Simulation summary

At the r2SCAN meta-GGA level, Ba2Pd6AuB [R-3m] shows a volume of 20.1 Å³ per atom.

According to r2SCAN meta-GGA, Na3La2YS6 [C2/m] has a volume of 24.6 Å³ per atom.

At the r2SCAN+rVV10 level, tetragonal AuAlTe2 [I-42m] shows a volume of 31.1 Å³ per atom.

According to r2SCAN meta-GGA, Sr2Rh3PdSn4 [P-4m2] has a volume of 22.5 Å³ per atom.

At the r2SCAN meta-GGA level, hexagonal La5ZnGe3 [P6_3/mcm] shows a volume of 28.0 Å³ per atom.

According to r2SCAN+rVV10, triclinic C17H16Cl2N2 [P-1] has a volume of 10.1 Å³ per atom.

At the r2SCAN meta-GGA level, hexagonal CaAuIn [P-62m] shows a volume of 23.8 Å³ per atom. Experiment gives CaAuIn (Pnma) a volume of 23.72 Å³/atom (diffraction).

According to r2SCAN+rVV10, monoclinic Fr3GeS3 [C2/m] has a volume of 36.2 Å³ per atom.

At the r2SCAN+rVV10 level, cubic BaSr3Sb3 [P2_13] shows a volume of 36.5 Å³ per atom.

At the r2SCAN+U level, Tl4U3PuO12 [C2/m] shows a volume of 16.3 Å³ per atom.

At the r2SCAN meta-GGA level, tetragonal FePd4ZnGa2 [P4/mmm] shows a volume of 14.2 Å³ per atom.

According to r2SCAN+U, triclinic CaFeV(P2O7)2 [P1] has a volume of 12.7 Å³ per atom.

At the r2SCAN meta-GGA level, monoclinic Ba3In8Ga3 [C2/m] shows a volume of 28.3 Å³ per atom.

According to r2SCAN meta-GGA, tetragonal Zr3Co2Rh [P4/mmm] has a volume of 16.9 Å³ per atom.

According to r2SCAN+U, monoclinic Ba5Co5O13Cl [C2/m] has a volume of 14.2 Å³ per atom. Experiment gives Ba5Co5O13Cl (P63/mmc) a volume of 14.09 Å³/atom (diffraction).

At the r2SCAN+rVV10 level, RbPt2Te3 [R-3m] shows a volume of 30.6 Å³ per atom.